Computed values

Calculations on Ca5Si2N6 (space group C2/m) with HSE06 yield a calculated minimum vertical gap between the valence and conduction bands of 3.76 eV.

Calculations on CuCd2AlSe4 (space group I-42m) with HSE06 yield a calculated minimum vertical gap between the valence and conduction bands of 1.76 eV.

Calculations on Ba2Nb2O7 (space group Cmcm) with r2SCAN yield a calculated minimum vertical gap between the valence and conduction bands of 2.95 eV.

With r2SCAN+D4, we obtain for CS2O3F2 (space group P3121) a calculated minimum vertical gap between the valence and conduction bands of 3.03 eV.

Calculations on CuPt-ordered GaAs0.5P0.5 with HSE06 yield a calculated minimum vertical gap between the valence and conduction bands of 1.86 eV and a calculated energy gap including spin-orbit interaction of 1.76 eV. Measurements on GaAs0.5P0.5 (alloy, F-43m) find a band gap of 2.0 eV (300 K). Measurements on GaAs0.5P0.5 (alloy, F-43m) find a smallest direct gap of 2.04 eV (polycrystal, 1e+17 carriers per cm³, 300 K, electroreflectance).

Calculations on Nowotny–Juza LiMgAs with HSE06 yield a calculated minimum vertical gap between the valence and conduction bands of 2.50 eV.

With HSE06, we obtain for Ag2AlBSe4 (space group I-4) a calculated minimum vertical gap between the valence and conduction bands of 2.40 eV.

With HSE06, we obtain for SrMg2H6 (space group P4/mmm) a calculated minimum vertical gap between the valence and conduction bands of 3.77 eV.